First-principles data

* Cu1 Ga3 Mg3 Pd2 [P-62m]: HSE06 calculated bandgap energy 0.00 eV
* K4Cu4SeS3 [Imm2], -2.4% biaxial strain in the (010) plane: HSE06 calculated bandgap energy 1.40 eV
* ordered ZnSn0.5Si0.5P2 [I-4]: DD-RSH-CAM+SOC calculated bandgap energy 1.96 eV
* NbIO4F2 [P1]: HSE06+D3(BJ) calculated bandgap energy 4.72 eV
* Cs1 F5 Rb1 Sb1 [Amm2], +0.8% isotropic strain within the (100) plane: MS2 calculated bandgap energy 4.99 eV
* Al1 As2 In5 Sb4 [P3m1], +2% isotropic strain within the (0001) plane: r²SCAN calculated bandgap energy 0.00 eV
* F4 Fr2 Zn1 [I4/mmm]: r²SCAN calculated bandgap energy 4.96 eV
* Co2 Ga1 Ge1 [Fm-3m], +1.5% isotropic strain within the (001) plane: HSEsol calculated bandgap energy 0.00 eV
* YWN3 [R3c], -1% uniaxial strain along [11-20]: DD-PBE0+SOC calculated bandgap energy 1.94 eV
* half-Heusler LiMgP [F-43m]: RS-DDH calculated bandgap energy 2.29 eV [experiment: band gap 2.43 eV (optical)]
* CuAu-ordered GaAlN2 [P-4m2], at 3 GPa: r²SCAN calculated bandgap energy 3.47 eV
* Pb1 Pt1 S6 Zr1 [P3m1]: rVV10 (remark: doubtful: the gap is so narrow that the bands may be crossed or inverted) calculated bandgap energy 0.14 eV
* Na3 P2 Sb1 Sr3 [P-62m]: mBEEF calculated bandgap energy 1.62 eV
* N6 Nb1 Ta5 [P-62m]: r²SCAN calculated bandgap energy 0.00 eV
* Cd1 K2 S4 Sn1 [I-42m], +1% isotropic strain within the (110) plane: SCAN0 calculated bandgap energy 4.15 eV [experiment: unstrained Cd1 K2 S4 Sn1 (monoclinic): band gap 2.2 eV]
* antiperovskite Sr3NSb, -2% isotropic strain within the (001) plane: HSE06 calculated bandgap energy 0.81 eV [experiment: Sr3NSb (Pm-3m): optical gap 1.15 eV (at an unstated temperature, by diffuse reflectance, on a powder)]
* Ca3In3S3I2Cl [Cm]: HSE06 calculated bandgap energy 2.58 eV
* ordered Cd0.5Zn0.5SnSb2 [I-4]: HISS calculated bandgap energy 0.66 eV
* SrLa2ZnO5 [I4/mcm]: PBEsol+D3(BJ) calculated bandgap energy 3.18 eV
* ordered Ti0.25Zr0.75S0.25Se1.75 [P3m1], +0.5% isotropic strain within the (0001) plane: HSE06+D3 calculated bandgap energy 0.77 eV
* Ag2 Sr1 Zn1 [R-3m]: LAK calculated bandgap energy 0.00 eV
* C2 Mo1 Si1 W2 [Cm]: BEEF-vdW calculated bandgap energy 0.00 eV
* ordered Mo0.375W0.625 [C2], same cell size and shape as Nb3W5: PBEsol calculated bandgap energy 0.00 eV
* Al1 Ga2 N1 P2 [Imm2], pressure: 2 GPa: HSE06 calculated bandgap energy 1.23 eV